Computed values

Pd₃RhSe₈ (R3̄m, No. 166) was studied in r²SCAN+rVV10, where its formation energy equals -0.32 eV per atom.
Within r2SCAN, Al₂CO (I4̄2d, No. 122) is found to have a formation energy of -1.41 eV per atom.
Ca2Mg3Au2Ga (Cm) was studied in r2SCAN, where its formation energy equals -0.55 eV per atom.
MnPrSi (P4/nmm, No. 129) was studied in r2SCAN, where its formation energy equals -0.60 eV per atom.
CuIr₂Y₄ (R3̄m, No. 166) was studied in r2SCAN, where its formation energy equals -0.68 eV per atom.
Within r²SCAN+U, AgCoF₆Ni (C2/c, No. 15) is found to have a formation energy of -1.98 eV per atom.
LaPd₄Sr₃ (P4/mmm, No. 123) was studied in r2SCAN, where its formation energy equals -0.63 eV per atom.
Ba₂NiSi₃ (P6̄2m, No. 189) was studied in r2SCAN, where its formation energy equals -0.55 eV per atom.
Within r²SCAN+U, HgI₆NpTl₂ (R3, No. 146) is found to have a formation energy of -0.83 eV per atom.
Within r2SCAN, Sr3PtIn (C2/m) is found to have a formation energy of -0.59 eV per atom.
Within r2SCAN, Ba₂Ca₄Ni (I4/mmm, No. 139) is found to have a formation energy of 0.06 eV per atom.
Within r2SCAN, Ca2MgAg4Zn3 (P-4m2) is found to have a formation energy of -0.20 eV per atom.
CCrGaMn (P3̄m1, No. 164) was studied in r2SCAN, where its formation energy equals -0.12 eV per atom.
Within r²SCAN+rVV10, AgCl₄Cu₂Rb (I222, No. 23) is found to have a formation energy of -1.03 eV per atom.
AuGaV (C2/m, No. 12) was studied in r2SCAN, where its formation energy equals -0.25 eV per atom.
Ca3Ni2Ge8 (Cmmm) was studied in r2SCAN, where its formation energy equals -0.40 eV per atom.
Within r2SCAN, AlCdCrS₄ (P4₁22, No. 91) is found to have a formation energy of -1.08 eV per atom.
GaMn₃Ni₁₂ (P4/mmm, No. 123) was studied in r2SCAN, where its formation energy equals -0.22 eV per atom.
CaO₁₂Rb₄U₃ (Im3̄m, No. 229) was studied in r2SCAN, where its formation energy equals -3.05 eV per atom.
TiW (I4/mmm) was studied in r2SCAN, where its formation energy equals 0.02 eV per atom.
Cs₃F₁₂Pb₄ (Im3̄m, No. 229) was studied in r2SCAN, where its formation energy equals -2.62 eV per atom.
Within r2SCAN, RhY₂Zn (P4/mmm, No. 123) is found to have a formation energy of -0.63 eV per atom.
Within r2SCAN, FePtTi₂ (P4/mmm, No. 123) is found to have a formation energy of -0.60 eV per atom.
Within r²SCAN+rVV10, ZnInAlSe4 (I-4) is found to have a formation energy of -0.85 eV per atom.
Ca₈Ga₂In (Immm, No. 71) was studied in r2SCAN, where its formation energy equals -0.30 eV per atom.
Al₄Mo₂Y (I4/mmm, No. 139) was studied in r2SCAN, where its formation energy equals -0.42 eV per atom.
Within r2SCAN, EuGa2O4 (Ama2) is found to have a formation energy of -2.40 eV per atom.
Within r2SCAN, Ba₂CrN₃ (Cmcm, No. 63) is found to have a formation energy of -0.95 eV per atom.
Within r2SCAN, CaGa₂ (Imma, No. 74) is found to have a formation energy of -0.58 eV per atom. In experiments on CaGa2 (P63/mmc), the formation enthalpy is -116 kJ/mol (give or take 0.05, at 298 K, by liquid-gallium solution calorimetry).
AlAu₂BaSn (P4/nmm, No. 129) was studied in r2SCAN, where its formation energy equals -0.65 eV per atom.
F₁₁Nb₂Sr (Ibam, No. 72) was studied in r2SCAN, where its formation energy equals -3.53 eV per atom.
Within r²SCAN+rVV10, CsLi2NbS4 (I-42m) is found to have a formation energy of -1.34 eV per atom.